Computed values

compound & theory & largest driving force per Co atom to decompose in water at pH 14 from 0.6 to 1.5 V [eV] \\
\hline
spinel zinc cobaltite & derived from a Pourbaix diagram (r2SCAN+U, with tabulated energies of ions and oxides) & 0.00 \\